KGaSn2Se6 in P1
functional: r²SCAN+rVV10
volume: 29.8 Å³/atom

LaPd2O4 in I41/a, tetragonal
functional: r2SCAN
volume: 13.0 Å³/atom

KIr2O6 in P-31m, trigonal
functional: r2SCAN
volume: 15.3 Å³/atom

NaBaGa2Sn2 in P63/mmc, hexagonal, spin-restricted
functional: r2SCAN
volume: 29.7 Å³/atom

TlMo3Se3 in P63/m
functional: PBEsol
volume: 21.9 Å³/atom

Sr5CaPb3 in P4/nmm, tetragonal
functional: r2SCAN
volume: 42.4 Å³/atom

SrHfS2 in P63/mmc, hexagonal
functional: r²SCAN+rVV10
volume: 20.6 Å³/atom

Ti2Al5Si in P-4m2, tetragonal
functional: r2SCAN
volume: 15.1 Å³/atom

diplatinum silicide in Fm-3m, cubic
functional: PBE
volume: 15.8 Å³/atom
expt.: Pt2Si (I4/mmm): volume 15.49 Å³/atom (diffraction)

HfRhGe in P-62m, hexagonal
functional: r2SCAN
volume: 16.3 Å³/atom

cesium strontium bromide in Pnma, orthorhombic
functional: r²SCAN+rVV10
volume: 39.8 Å³/atom

Ho2(BF4)3F3 in R3c, rhombohedral
functional: HSE06
volume: 13.2 Å³/atom

SrAuSb in P63/mmc
functional: r2SCAN
volume: 28.3 Å³/atom
expt.: volume 27.40 Å³/atom (diffraction)

KCuS in P4/nmm
functional: r2SCAN
volume: 20.3 Å³/atom

manganese(II) oxide in P63/mmc, hexagonal
functional: r²SCAN+U
volume: 11.0 Å³/atom
expt.: MnO (Fm-3m): volume 10.99 Å³/atom (diffraction)

Ba2GdMoO6 in I4/m
functional: r2SCAN
volume: 15.1 Å³/atom